{"compound": "KN3", "space_group": "Pnnm", "lab value": "KN3 (I4/mcm): formation enthalpy 1.381 kJ/mol (thermochemical measurement)", "method": "PBE0", "ΔEf [eV atom⁻¹]": -0.1}
{"compound": "ThSn2O6", "space_group": "P-31m", "method": "r2SCANh", "ΔEf [eV atom⁻¹]": -2.6}
{"compound": "AgF2", "space_group": "I4/mcm", "lab value": "AgF2 (distorted rutile type): formation enthalpy -365 kJ/mol", "method": "HSE06", "ΔEf [eV atom⁻¹]": -1.1}
{"compound": "LaNi3B", "space_group": "Imma", "method": "r²SCAN", "ΔEf [eV atom⁻¹]": -0.4}
{"compound": "Mn2RhPt", "space_group": "I4/mmm", "method": "r²SCAN", "ΔEf [eV atom⁻¹]": -0.6}
{"compound": "CmNi2GeP", "space_group": "I4mm", "method": "r²SCAN", "ΔEf [eV atom⁻¹]": -0.8}
{"compound": "Be2TiSe4", "space_group": "I-42m", "method": "HSE06+D3", "ΔEf [eV atom⁻¹]": -0.8}
{"compound": "La2Ru2In", "space_group": "P4/mbm", "system": "no spin", "method": "r²SCAN", "ΔEf [eV atom⁻¹]": -0.3}
{"compound": "ScTiGe4", "space_group": "Amm2", "method": "r²SCAN", "ΔEf [eV atom⁻¹]": -0.5}
{"compound": "LiSr2Pt", "space_group": "Fm-3m", "method": "PBE", "ΔEf [eV atom⁻¹]": -0.4}
{"compound": "BaNi2Sn2", "space_group": "Cmcm", "method": "r²SCAN", "ΔEf [eV atom⁻¹]": -0.4}
{"compound": "ordered Cs0.5Li0.5F", "space_group": "Ima2", "method": "r2SCAN0", "ΔEf [eV atom⁻¹]": -3.0}